formula	symmetry	system	functional	remark	result	experiment
GaAl₂P₂Sb	Cm	-	PBEsol	doubtful	hole effective mass m_h* harmonically averaged over directions 0.386 m_e	-
alpha-calcium fluoride	-	-	PBEsol	-	hole effective mass m_h* harmonically averaged over directions 1.898 m_e	-
PbBrCl	P4/nmm	-	r2SCAN	doubtful	hole effective mass m_h* harmonically averaged over directions 0.706 m_e	-
InB3N4	P-43m	-0.75% biaxial strain in the (001) plane	GFN1-xTB (tight binding)	-	hole effective mass m_h* harmonically averaged over directions 1.094 m_e; E(ε) − E(0) 1.142 meV atom⁻¹; mean biaxial stress (tension positive) -2.989 GPa	-
YGaN₂	I4̄2d	-	vdW-DF-C09	-	hole effective mass m_h* harmonically averaged over directions 1.020 m_e	-
cubic BAs	F-43m	+2.4% biaxial strain in the (111) plane, other dimensions held	WC	-	hole effective mass m_h* harmonically averaged over directions 0.246 m_e	-
zinc-blende SiGe	F4̄3m	(001) biaxial strain, ε_∥ = +1%, ε_⊥ = 0	LDA	-	hole effective mass m_h* harmonically averaged over directions 0.158 m_e; E(ε) − E(0) 2.563 meV atom⁻¹; mean biaxial stress (tension positive) 1.948 GPa	-
Al3P2As	I-4m2	-	PBE	-	hole effective mass m_h* harmonically averaged over directions 0.313 m_e	-
rhombohedral germanium monotelluride	-	-	PBE	-	hole effective mass m_h* harmonically averaged over directions 0.211 m_e	hole mass 0.3 m_e (2e+20 carriers per cm³, density-of-states)
TiSiO4	F-43m	-	r2SCAN	doubtful	hole effective mass m_h* harmonically averaged over directions 1.651 m_e	-
Mg2TiSiO6	R3	-	r2SCAN	doubtful	hole effective mass m_h* harmonically averaged over directions 1.647 m_e	-
AlBNAs	R3m	-	LAK	-	hole effective mass m_h* harmonically averaged over directions 0.303 m_e	-
InAl₂AsSb₂	I4̄m2	-	PBEsol	-	hole effective mass m_h* harmonically averaged over directions 0.092 m_e; polycrystalline shear modulus in the Voigt-Reuss-Hill approximation 27.43 GPa; Young's modulus E in the Hill approximation 70.49 GPa; elastic tensor component C11 98.08 GPa; elastic tensor component C12 25.52 GPa	-
GaBP₂	P4̄m2	-	PBEsol	doubtful: the gap is so narrow that the bands may be inverted	hole effective mass m_h* harmonically averaged over directions 0.237 m_e	-
CsCaH3	Pm-3m	-	PBE+D3(BJ)	doubtful	hole effective mass m_h* harmonically averaged over directions 0.876 m_e	-
ScInN₂	P4̄m2	-	PBEsol	-	hole effective mass m_h* harmonically averaged over directions 1.104 m_e; polycrystalline shear modulus in the Voigt-Reuss-Hill approximation 44.05 GPa; Young's modulus E in the Hill approximation 119.7 GPa; elastic tensor component C11 232.5 GPa; elastic tensor component C12 76.48 GPa	-
wurtzite zinc sulphide	P6₃mc	at 2.5 GPa	PBE+D3	-	hole effective mass m_h* harmonically averaged over directions 0.442 m_e	ZnS (P63mc) at ambient pressure: hole mass 1.4 m_e (along c, top)
MgZnO2	P-6m2	-2% biaxial strain in the (0001) plane	PBE	-	hole effective mass m_h* harmonically averaged over directions 1.020 m_e	-
K₃AgCl₄	Pm3̄m	-	PBE	doubtful	hole effective mass m_h* harmonically averaged over directions 1.068 m_e	-
CaSiF6	Fm-3m	-	r2SCAN	doubtful	hole effective mass m_h* harmonically averaged over directions 4.845 m_e	-
SiC (silicon carbide)	P6̄m2	-	PBEsol	-	hole effective mass m_h* harmonically averaged over directions 0.547 m_e; polycrystalline shear modulus in the Voigt-Reuss-Hill approximation 157.8 GPa; Young's modulus E in the Hill approximation 374.6 GPa; elastic tensor component C11 475.0 GPa; elastic tensor component C12 90.49 GPa	SiC (6H, P63mc): hole mass 1 m_e (single overall value); SiC (hexagonal, P63mc): Young's modulus 400 GPa (single crystal, whisker); SiC (phase not stated): shear modulus 181 GPa (ceramic, 99.99% purity)
MgO	Fm-3m	-	GLLB-SC	-	hole effective mass m_h* harmonically averaged over directions 1.065 m_e	-
ScAlN2	P3m1	-4.5% biaxial strain in the (0001) plane	LAK	-	hole effective mass m_h* harmonically averaged over directions 1.464 m_e; E(ε) − E(0) 51.68 meV atom⁻¹; mean biaxial stress (tension positive) -14.99 GPa	-
InAlP2	P-4m2	on the lattice of GaAlP2	PBE	-	hole effective mass m_h* harmonically averaged over directions 0.278 m_e	-
tetragonal germanium(IV) sulfide	I4̄2d	-	PBEsol+SOC	-	hole effective mass m_h* harmonically averaged over directions 0.559 m_e	-
cesium silver antimony chloride double perovskite	-	at 6 GPa	PW91	-	hole effective mass m_h* harmonically averaged over directions 0.317 m_e	-
CaMg₂N₂ (calcium magnesium nitride)	P3̄m1	-	PBE+D3	-	hole effective mass m_h* harmonically averaged over directions 0.431 m_e	-
InF₃ (indium(III) fluoride)	R3̄c	-	PBE	doubtful	hole effective mass m_h* harmonically averaged over directions 4.424 m_e	-
wurtzite BeO	P63mc	-	LDA	-	hole effective mass m_h* harmonically averaged over directions 1.042 m_e	-
AlPSe4	I-4	-	SCAN	doubtful	hole effective mass m_h* harmonically averaged over directions 0.829 m_e	-
half-Heusler LiMgAs	-	-	PBEsol	-	hole effective mass m_h* harmonically averaged over directions 0.275 m_e	-
MgHgSeTe	R3m	-	PBEsol	doubtful: the gap is so narrow that the bands may be inverted	hole effective mass m_h* harmonically averaged over directions 0.078 m_e	-